Ti₂N (space group R3̄m) was studied in PET-OMAD-S (machine-learned potential), where its ΔEf equals -1.5 eV per atom. In experiments on Ti2N (P42/mnm), the formation enthalpy is -397.4 kJ/mol (handbook value quoted as experimental).

Within HSE06, Ti₃HfCN₃ (space group P4/mmm) is found to have a ΔEf of -1.6 eV per atom.

NaIn₂GaBr₄ (space group P2/m) was studied in r2SCAN, where its ΔEf equals -1.0 eV per atom.

Within PET-OMat-S (machine-learned potential), Ba₂AlTe₄ (space group P2₁/m) is found to have a ΔEf of -1.2 eV per atom.

YScW₁₀ (space group C2/m) was studied in HSE06, where its ΔEf equals 0.3 eV per atom.

Cs₂MgSiS₄ (space group I4̄2m) was studied in PBEsol, where its ΔEf equals -1.2 eV per atom.

Within r2SCAN+SOC, Ag₅Sn (space group C2) (remark: doubtful: it includes the strain energy of another functional's geometry) is found to have a ΔEf of 0.0 eV per atom.

Within r2SCAN, CdZn₄Se₃Te₂ (space group R3m) is found to have a ΔEf of -0.7 eV per atom.